Calculated properties

crystal  space group  theory  r2SCAN-calculated K_Reuss at room temperature [GPa]  experiment
EuZnIn  Pnma  r2SCAN, Reuss's bound at 300 K  43.8  -
orthorhombic CaPdO3  Cmcm  r2SCAN, Reuss's bound at 300 K  151.6  -
tetragonal Re2Al3Si  P4mm  r2SCAN, Reuss's bound at 300 K  198.4  -
scheelite-type yttrium arsenate  I41/a  r2SCAN, Reuss's bound at 300 K  150.9  bulk modulus 149 GPa (powder, 295 K, synchrotron XRD in a diamond-anvil cell)
tetragonal BeZn2GeP2Se2  P-4m2  r2SCAN, Reuss's bound at 300 K  75.5  -
Be2SiO4  I-4  r2SCAN, Reuss's bound at 300 K  153.1  Be2SiO4 (phenakite, R-3): bulk modulus 201 GPa (high-pressure diffraction)
trigonal beryllium molybdate (BeMoO4)  P3121  r2SCAN, Reuss's bound at 300 K  14.3  -
CaPt3O6  Cmmm  r2SCAN, Reuss's bound at 300 K  198.9  -
cubic Sc2InS4  Fd-3m  r2SCAN, Reuss's bound at 300 K  56.8  -
ZnSc2S4 thiospinel  -  r2SCAN, Reuss's bound at 300 K  79.5  -
monoclinic Y7ZrW4N16  Pm  r2SCAN, Reuss's bound at 300 K  135.4  -
rhombohedral Zn3BeSi2O8  R3  r2SCAN, Reuss's bound at 300 K  142.0  -
Ba4Mo6O19  I23  r2SCAN, Reuss's bound at 300 K  112.1  -
calcite-type titanium borate  -  r2SCAN, Reuss's bound at 300 K  178.4  -
tetragonal Sc2IrO6  P42/mnm  r2SCAN, Reuss's bound at 300 K  187.8  -
orthorhombic Ti2Zn3Al3  Pmmm  r2SCAN, Reuss's bound at 300 K  110.6  -
β-manganese monoboride  -  r2SCAN, Reuss's bound at 300 K  247.7  -
orthorhombic NaLiN2  Pnma  r2SCAN, Reuss's bound at 300 K  43.4  -
orthorhombic Mg3HfNi8Ga4  Pmmm  r2SCAN, Reuss's bound at 300 K  135.1  -
corundum-type Mg4Ta2O9  P-3c1  r2SCAN, Reuss's bound at 300 K  155.4  -
hexagonal zinc oxide (ZnO)  P63mc  r2SCAN, Reuss's bound at 300 K  145.8  ZnO (wurtzite, P63mc): bulk modulus 143 GPa
tetragonal MnNiAl2  I4/mmm  r2SCAN, Reuss's bound at 300 K  114.1  -
orthorhombic Nd2Zn6SnGe2  Amm2  r2SCAN, Reuss's bound at 300 K  74.4  -
orthorhombic ZrSn2O6  Cmmm  r2SCAN, Reuss's bound at 300 K  198.1  -
Tm2Zr5Nb  Amm2  r2SCAN, Reuss's bound at 300 K  81.3  -
MgCo2O4  Fd-3m  r2SCAN, Reuss's bound at 300 K  207.9  -
rhombohedral ScCr(BO3)2  R-3  r2SCAN, Reuss's bound at 300 K  181.0  -
tetragonal Al8Si15As9  P-4m2  r2SCAN, Reuss's bound at 300 K  82.0  -
cubic Sc2Fe3Co  P4332  r2SCAN, Reuss's bound at 300 K  123.5  -
AlSbO4  Pbcn  r2SCAN, Reuss's bound at 300 K  229.1  -
monoclinic lanthanum niobate (LaNbO4)  P21/c  r2SCAN, Reuss's bound at 300 K  121.0  LaNbO4 (C2/c): bulk modulus 111 GPa
hexagonal aluminum diboride (AlB2)  P6/mmm  r2SCAN, Reuss's bound at 300 K  175.8  bulk modulus 170 GPa